Simulation summary

With r²SCAN, we obtain for Sc2Co [No. 140] a volume of 18.5 Å³/atom. Measurements on Sc2Co (I4/mcm) find a volume of 19.04 Å³/atom (diffraction).

Calculations on TaBaNO2 [No. 99] with HSE06 yield a calculated band gap of 2.61 eV. Experiment gives TaBaNO2 (cubic perovskite, Pm-3m) a band gap of 1.7 eV (powder, UV-vis diffuse reflectance).

With SCAN, we obtain for SrLi2S2 [No. 164] (at the lattice parameters of Li2SrSe2) a calculated band gap of 3.78 eV.

With r²SCAN, we obtain for CuIrZr [No. 63] (P = 20 GPa) a lattice constant a of 4.082 Å, a lattice constant b of 8.879 Å, a lattice constant c of 4.958 Å, a density of 12.83 g/cm³, a mean distance to the nearest neighbour of 2.558 Å and a shortest distance from Zr to its first shell of neighbours of 2.651 Å.